{"formula": "1T-PdSe2", "sg": "P-3m1", "case": "(11-20) surface, 3.8 Å film", "xc": "LDA", "work function φ [eV]": 4.76, "measured": "PdSe2 (puckered pentagonal layered, Pbca): work function 4.88 eV (film, 20 layers, Kelvin probe force microscopy)"}
{"formula": "tetragonal MgSO4", "sg": "I41/amd", "case": "(110) surface, 11.6 Å slab", "xc": "LDA", "CBM depth below vacuum [eV]": 3.03}
{"formula": "monoclinic Sc6GeSe2S3", "sg": "C2/m", "case": "(010) surface, 16.8 Å slab", "xc": "HSE06", "calculated bandgap [eV]": 0.00}
{"formula": "rhombohedral MgCd3STe3", "sg": "R3m", "case": "(11-20) surface, 11.2 Å slab", "xc": "HSE06", "calculated Eg (direct) [eV]": 2.256}